We ran r2SCAN+U on LiCr2F6 (space group Pc) and found that its volume is 11 Å³/atom.
When NaLaHgF6 (space group P3) is calculated with HSE06, the calculated direct band gap is 5.64 eV.
When Sr2NiTeO6 (space group I4/m) is calculated with r2SCAN, the formation energy is -2.1 eV per atom.
We ran r2SCAN+D4 on Th2SbON (space group I-4m2) and found that its calculated bandgap is 0.8 eV.
When TlLuS2 (space group R-3m) is calculated with HSE06+D3, the calculated bandgap is 1.7 eV.
We ran r2SCAN on UNiGe (space group Pnma) and found that its magnetic moment is 0.0 μ_B/atom.
When MgP2N4 (space group I-4) is calculated with r2SCAN, the magnetic moment is 0.0 μ_B/atom.
We ran r2SCAN+U on CsKVF7 (space group Cmme) and found that its mean discharge potential against lithium with a lower cut-off of 1.5 V is 3.22 V, its Li storage capacity down to 1.5 V is 264 mAh/g and its relative volume change upon reaction with lithium down to 1.5 V is -4 %.
We ran HSE06 on Li2Ba2BeSi5O14 (space group C2) and found that its calculated bandgap is 6.7 eV.
We ran r2SCAN on Li2RuTaO6 (space group Pc) and found that its magnetic moment is 0.0 μ_B/atom.
When Cr2MnP (space group I-42m) is calculated with PBE, the magnetic moment is 0.3 μ_B/atom.
We ran r2SCAN+U on tetragonal spinel CuCr2O4 and found that its formation energy is -1.9 eV per atom. Experiment gives it a formation enthalpy of -1293.3 kJ/mol, or -1.9149 eV/atom (tetragonal, 298 K).
When CsCl-type CsAu (space group Pm-3m) is calculated with PBE0, the calculated bandgap is 1.8 eV. Measurements on CsAu (Pm-3m) find an optical gap of 2.6 eV (optical absorption).
When KCuCoO3 (space group C2/c) is calculated with r2SCAN, the largest altermagnetic splitting between spin-up and spin-down bands is 0.66 eV, the mean altermagnetic spin-splitting energy ⟨ΔE⟩ is 0.156 eV and the energy of the lowest non-altermagnetic order relative to the lowest altermagnetic order is 10.0 meV per magnetic atom.
When Li8MgGe (space group R3m) is calculated with PBE, the volume is 18 Å³/atom.
When CaCuO2 (space group P4/mmm) is calculated with r2SCAN+rVV10, the bulk elastic modulus is 142 GPa. Experiment gives it a bulk modulus of 96 GPa.
When ErCl3 (space group Cmcm) is calculated with r2SCAN, the formation energy is -2.6 eV per atom. Experimentally, ErCl3 (C2/m) has a formation enthalpy of -231.8 kcal/mol (298 K, solution calorimetry).
We ran r2SCAN on MnCuSn (space group P4/nmm) and found that its formation energy is 0.0 eV per atom.
We ran r2SCAN on V6ReSi (space group Pm-3) and found that its formation energy is -0.4 eV per atom.
When Ta3C2 (space group P-3m1) is calculated with r2SCAN, the formation energy is -0.7 eV per atom.
When Cs2CuInCl6 (space group P4/mmm) is calculated with r2SCAN+rVV10, the formation energy is -1.7 eV per atom.
We ran r2SCAN on Rb5Pb6O9 (space group C2/m) and found that its volume is 26 Å³/atom.
We ran r2SCAN on Li2Mn2Hg13O3 (space group C2/m) and found that its volume is 20 Å³/atom.
When V3O5F (space group Pmn2_1) is calculated with PBE, the shear modulus μ is 91 GPa and the tensile modulus is 236 GPa.
When Cs5Rb3Sn4Cl16 (space group Pmc2_1) is calculated with r2SCAN+rVV10, the formation energy is -1.8 eV per atom.
When CsZn4As3 (space group P4/mmm) is calculated with HSE06, the calculated direct band gap is 0.61 eV.
When GdZnAl (space group P63/mmc) is calculated with r2SCAN, the volume is 21 Å³/atom.
When LiSb(BO3)2 (space group P-31c) is calculated with r2SCAN, the density ρ is 4.19 g/cc, the decomposition energy ΔEd (compound minus competing phases) is 16 meV atom⁻¹ and the cohesive energy (E_coh) is 5.55 eV per atom.
When Fe3BO6 (space group Pnma) is calculated with r2SCAN+U, the volume is 10 Å³/atom. In the lab, it shows a volume of 9.57 Å³/atom (diffraction).
We ran PBE on Li2BaTiSe4 (space group Fddd) (no spin) and found that its density ρ is 3.93 g/cc and its cohesive energy (E_coh) is 4.00 eV per atom.
When HgPt2I6 (space group P1) is calculated with r2SCAN+rVV10, the volume is 34 Å³/atom.
We ran r2SCAN+U on NaCrVO4 (space group Cmc2_1) and found that its largest atom-resolved magnetic moment is 2.35 μ_B, its net magnetization is 0.00 T and its energetic preference for ferromagnetism over the lowest-lying alternative ordering is -27 meV per magnetic atom.